Calculated properties

## La3 O10 Re2 in C2/m, biaxially strained by -0.75% in the (001) plane
DFT (PBE) results
remark: doubtful: the average over energy may be far from the value at the Fermi level itself, and can even change the other way
density of states within about 0.4 eV of the Fermi level: 0.186 states/eV per atom

## LaBiFe2O6 in R3
hybrid DFT (HSE06) results
net moment: 0.00 μB/atom

## Ba1 O6 Ru2 Sr1 in Imm2
DFT (PBE) results
remark: doubtful: it includes the strain energy of another functional's geometry
energy of formation: -1.71 eV/atom

## demicheleite-(Cl) (BiSCl) in Pnma, P = 6 GPa
PBE+D3 results
hole mass (harmonic mean over directions): 0.501 m_e

## NbW in I41/amd, -1% biaxial strain in the (110) plane
DFT (PBE) results
strain normal to the (110) plane: 1.154 %

## InGaTe2, sheet
PET-OMAD-S+D3(BJ) (machine-learned potential) results
remark: without LO-TO splitting
top optical phonon: 248 cm-1

## Ge2 Ta1 Zr1 in Immm
PET-MAD-S 1.6 (machine-learned potential) results
volume: 17.9 Å³/atom

## N4 Nb2 Ti1 Zr1 in R3m, +2% (0001) biaxial strain, out-of-plane dimension fixed
MS2 results
density of states within about 0.2 eV of the Fermi level: 0.408 states/eV per atom

## 2H-SiC in P63mc, biaxially strained by -1.5% in the (0001) plane
GW (G0W0 from LDA) results
calculated smallest direct gap: 5.230 eV
observed: unstrained SiC (cubic, F-43m): smallest direct gap 6.0 eV (300 K)

## Au4 V1 in I4/m, biaxially strained by -1.2% in the (110) plane
DFT (PBE) results
density of states within about 0.2 eV of the Fermi level: 0.890 states/eV per atom
spin polarisation near the Fermi level: 66.93 %
largest spin moment on one atom: 1.848 μB
energy relative to the unstrained cell: 2.593 meV/atom
mean in-plane stress, positive in tension: -1.877 GPa
observed: unstrained Au4 V1 (I4/m): ordered moment 1 μB (for V, pulsed-field magnetization)

## RuGe in Pm-3m
DFT (PBE) results
volume: 14.2 Å³/atom

## Rb2NaBiF6 in P4/mmm
PET-MAD-S 1.6 (machine-learned potential) results
bulk modulus: 38 GPa